DFT results

With r2SCAN+U, we obtain for the (12-32) surface of Y3MoO6 in R-3 a surface energy per unit area of 1.61 J/m². Calculations on Cd₅TeSe₄ in I-4m2, No. 119 with r2SCAN yield a magnetic moment per atom of 0.00 μB/atom. Calculations on ZrAsTe in Immm, No. 71 with HSE06 yield a calculated band gap of 0.00 eV. Calculations on TlO(OH) in Pmn21 with HSE06 yield a bulk modulus calculated with the HSE06 hybrid functional of 104.1 GPa, a G_HSE06 of 37 GPa and a HSE06 Young's modulus of 99 GPa. Calculations on FeMo₂B₂(110) surface in P4/mbm, No. 127 with r2SCAN yield a surface energy per unit area of 3.44 J/m². With r2SCAN, we obtain for ScFeGe2 in Pbam a shear modulus G of 74 GPa and a Young's modulus E of 180 GPa. With r2SCAN, we obtain for Nb₂CS MAX phase a ρ_calc of 6.91 g/cm³, a formation energy with respect to competing phases of 17 meV atom⁻¹, an E_coh per atom of 6.80 eV per atom and a density of states at the Fermi level of 0.44 per eV per atom. With r2SCAN+rVV10, we obtain for VTeS in C2/m (no spin) an enthalpy of formation of -0.77 eV per atom. Calculations on NbB in Fmmm (no spin) with r2SCAN yield an enthalpy of formation of -0.68 eV per atom. With r2SCAN, we obtain for the (112) surface of Mn5Ga2Si in I4/mmm a vacuum work function of 4.23 eV. With r2SCAN, we obtain for SiP in R3m, No. 160 a ρ_calc of 2.28 g/cm³, a formation energy with respect to competing phases of 5 meV atom⁻¹ and an E_coh per atom of 4.20 eV per atom. Experiment gives SiP (Cmc21) a density of 2.4 g/cm³ (powder). Calculations on Y₂SeS₂ in Immm, No. 71 with r2SCAN+rVV10 yield an atomic volume of 27.3 Å^3/atom. Calculations on Th₃AsN₃ in R-3, No. 148 with r2SCAN yield a ρ_calc of 8.86 g/cm³, a formation energy with respect to competing phases of 3 meV atom⁻¹ and an E_coh per atom of 6.83 eV per atom. With r2SCANh, we obtain for MnLi₂H₄ in Cmmm, No. 65 a calculated band gap of 1.77 eV. With r2SCAN+D4, we obtain for P₄Se₅(201) surface in Pna2₁, No. 33 a surface energy per unit area of 0.11 J/m². With r2SCAN+rVV10, we obtain for HAsO₃(120) surface in P2₁/c, No. 14 a surface energy per unit area of 0.22 J/m². With G0W0 with spin-orbit coupling, we obtain for WSeS in P-6m2 a calculated band gap of 1.11 eV. Measurements on WSeS (P3m1) find an optical gap of 1.89 eV (film, 1 layer, 4 K, reflectance contrast and photoluminescence). Calculations on the (021) surface of CoPt3O6 in Cmmm with r2SCAN yield a valence band maximum below the vacuum level of 5.98 eV. Calculations on the (103) surface of YCoNi in Imma with r2SCAN yield a vacuum work function of 3.32 eV. With r2SCAN, we obtain for Hf₂S₃ in C2/m, No. 12 a bulk modulus of 91 GPa. With r2SCAN, we obtain for InAg₂BO₄ in I-4, No. 82 an atomic volume of 12.4 Å^3/atom. Calculations on AgAlS₂O₈ in C2/m, No. 12 with r2SCAN+rVV10, harmonic yield a min. optical phonon freq. at Γ (DFT-r2SCAN, neg. if imag.) of 61 cm^-1, a highest Γ-point phonon frequency without LO-TO splitting (r2SCAN) of 1295 cm^-1, a lowest r2SCAN phonon frequency at zone-boundary points q = G/2 (negative if imaginary) of -27 cm^-1, a r²SCAN minimum phonon frequency (negative if imaginary, otherwise set to 0) of -27 cm^-1 and a maximum phonon wavenumber at the r2SCAN level of 1306 cm^-1. With r2SCAN, we obtain for SnMgLi₂S₄ in I-4, No. 82 an enthalpy of formation of -1.22 eV per atom. With r2SCAN, we obtain for AlZnGdGe₂(10-12) surface in P3m1, No. 156 a surface energy per unit area of 0.95 J/m².